- ordered Sc0.5In0.5N [P4/mmm], under an applied pressure of 3 GPa: DFT-PBE (remark: without LO-TO splitting) ω_max(Γ) 505 cm⁻¹
- PbSnSSe [Pmm2]: DFT-PBE (remark: without LO-TO splitting) ω_max(Γ) 150 cm⁻¹
- ordered Ga0.5Al0.5Sb [Pmn2_1]: r²SCAN+D4 (remark: without LO-TO splitting) ω_max(Γ) 331 cm⁻¹
- digold sulfide [Pn-3m], under an applied pressure of 6 GPa: DFT-PBEsol (remark: without LO-TO splitting) ω_max(Γ) 450 cm⁻¹
- SnPtS3Se [P3m1], biaxially strained by -2.4% in the (0001) plane: vdW-DF-C09 (remark: without LO-TO splitting) ω_max(Γ) 347 cm⁻¹
- LiCaPb2 [F-43m], on the lattice of LiCaIn2: RPBE (remark: without LO-TO splitting) ω_max(Γ) 256 cm⁻¹
- Sb2Se2Te [R-3m], biaxially strained by +2% in the (0001) plane: PBE+D3(BJ) (remark: without LO-TO splitting) ω_max(Γ) 184 cm⁻¹
- titanium(IV) oxide [Pnma], sheared by +1.5% between the [100] and [001] axes: GFN1-xTB (tight binding) (remark: doubtful: it relaxed to a cell whose proportions differ from the given one's by over 8%; without LO-TO splitting) ω_max(Γ) 818 cm⁻¹ [observed: unstrained TiO2 (rutile, P42/mnm): highest zone-centre phonon 826 cm⁻¹ (Raman)]
- GeSi2 [Imm2], under an applied pressure of 2 GPa: AM05 (remark: without LO-TO splitting) ω_max(Γ) 492 cm⁻¹
- BaPbZr2O6 [Pmm2]: MACE-MPA-0+D3(BJ) (machine-learned potential) (remark: without LO-TO splitting) ω_max(Γ) 712 cm⁻¹
- MgZnO2 [P3m1]: DFT-PBEsol (remark: without LO-TO splitting) ω_max(Γ) 536 cm⁻¹
- CaCl2-type calcium dibromide: vdW-DF-cx (remark: without LO-TO splitting) ω_max(Γ) 215 cm⁻¹
- AgLiTaNbO6 [R3]: SevenNet-l3i5+D3(BJ) (machine-learned potential) (remark: without LO-TO splitting) ω_max(Γ) 750 cm⁻¹
- ordered Si0.5Ge0.5 [Cm], under an applied pressure of 0.5 GPa: DFT-PBEsol (remark: without LO-TO splitting) ω_max(Γ) 479 cm⁻¹ [observed: Si0.5Ge0.5 (diamond-type random alloy, Fd-3m): highest zone-centre phonon 490 cm⁻¹ (film, 300 K, Raman scattering)]
- γ-gallium monoselenide [R3m], biaxially strained by +3% in the (0001) plane: PBE+D3(BJ) (remark: without LO-TO splitting) ω_max(Γ) 296 cm⁻¹ [observed: unstrained GaSe (γ, R3m): highest zone-centre phonon 307.4 cm⁻¹ (single crystal, 298 K, A1 mode, Raman scattering)]
- chalcopyrite beryllium silicon nitride [I-42d], +2.4% [001] uniaxial strain: DFT-PBE (remark: without LO-TO splitting) ω_max(Γ) 860 cm⁻¹
- zinc-blende gallium monophosphide: DFT-PBEsol (remark: without LO-TO splitting) ω_max(Γ) 355 cm⁻¹ [observed: highest zone-centre phonon 365 cm⁻¹ (zincblende, quoted experimental phonon frequency)]
- tantalum disulphide [P-3m1], with the lattice vectors of HfS2: PBE+D3(BJ) (remark: without LO-TO splitting) ω_max(Γ) 335 cm⁻¹ [observed: unstrained TaS2 (2H, P63/mmc): highest zone-centre phonon 400 cm⁻¹ (Raman spectroscopy)]
- Sb2STe2 [R3m], under an applied pressure of 6 GPa: PBEsol+D3(BJ) (remark: without LO-TO splitting) ω_max(Γ) 230 cm⁻¹
- MoNiGe4 [R-3m]: PET-OMat-S (machine-learned potential) (remark: without LO-TO splitting) ω_max(Γ) 229 cm⁻¹
- ordered In0.5Ga0.5P [P-4m2], with the lattice vectors of InGaAs2: PBE+D3(BJ) (remark: without LO-TO splitting) ω_max(Γ) 291 cm⁻¹ [observed: unstrained In0.5Ga0.5P (alloy, F-43m): highest zone-centre phonon 372 cm⁻¹ (infrared transmission)]
- AlIn2N3 [P-3m1]: DFT-PBE (remark: without LO-TO splitting) ω_max(Γ) 586 cm⁻¹
- alpha-cobalt metal [P6_3/mmc]: MACE-MPA-0 (machine-learned potential) (remark: without LO-TO splitting) ω_max(Γ) 246 cm⁻¹
- ordered CdS0.5Se0.5, two-dimensional crystal: WC (remark: without LO-TO splitting) ω_max(Γ) 231 cm⁻¹